Simulation summary

Calculations on PbSrTi2O6 in Fm-3m (uniaxial [001] strain of -2%) with r2SCAN yield a volume of 12.0 Å³ per atom.
With PET-OMat-S (machine-learned potential), we obtain for Bi2Mn2O3Se2 in I4/mmm (uniaxial [100] strain of +1%) (remark: not the ground state) a volume of 18.0 Å³ per atom.
Calculations on fcc Ta with revTPSS yield a volume of 18.3 Å³ per atom. Experimentally, Ta (P-421m) has a volume of 18.34 Å³/atom (diffraction).
With PBE, we obtain for Ca8Mn3Rh2 in P4mm a volume of 28.9 Å³ per atom.
With MACE-MPA-0 (machine-learned potential), we obtain for TiBiFe2O6 in R3 a volume of 12.2 Å³ per atom.
Calculations on AgInPCl in P-6m2 (at 2 GPa) with SevenNet-l3i5 (machine-learned potential) (remark: doubtful: it relaxed to a cell whose proportions differ from the given one's by over 8%) yield a volume of 26.4 Å³ per atom.
With PBE, we obtain for Pr2Co2Pt6As in Amm2 a volume of 18.0 Å³ per atom.
With PBEsol, we obtain for rock-salt CsCl in Fm-3m (-1% biaxial strain in the (001) plane) a volume of 40.4 Å³ per atom. In the lab, unstrained CsCl (Fm-3m) shows a volume of 43.24 Å³/atom (diffraction).